Computed values

Q: What does PET-MAD-S 1.6 (machine-learned potential) give for tetragonal Au2Cu3 [I4/mmm]?
A: The lowest optical phonon at the zone centre (negative if imaginary) is 82.76 cm⁻¹.

Task: estimate the PBEsol result for monoclinic Li2CuPS4 [Pc].
Answer: hole mass (harmonic mean over directions) 1.341 m_e

Q: What does SOGGA11 give for orthorhombic In3GaP3Sb [Amm2] (remark: doubtful: the gap is so narrow that the bands may be crossed or inverted)?
A: The calculated band gap is 0.08 eV.

Q: What does r2SCAN give for orthorhombic CoPtNi4Si6 [Pmm2]?
A: The density of states within about 0.4 eV of the Fermi level is 0.219 states/eV per atom.

Q: What does r2SCAN give for BeHg3Se3Te [Amm2]?
A: The energy of formation is -0.26 eV per atom.

Task: estimate the r2SCAN result for monoclinic K3Rb3H4Br2 [C2].
Answer: mean electron mass 0.65 electron masses

In experiments on unstrained BaCu2O2 (I41/amd), a = 5.722, c = 10.064 Å (diffraction).
Task: estimate the r2SCAN result for tetragonal BaCu2O2 [I4_1/amd] (under biaxial strain of +2% in the (001) plane) (remark: doubtful).
Answer: lattice constant c 9.895 Å and shortest distance from Ba to its first shell of neighbours 2.602 Å

Q: What does OFR2 give for monoclinic C3H5ClN2S [P2_1/c] (remark: doubtful)?
A: The hole mass (harmonic mean over directions) is 5.091 m_e.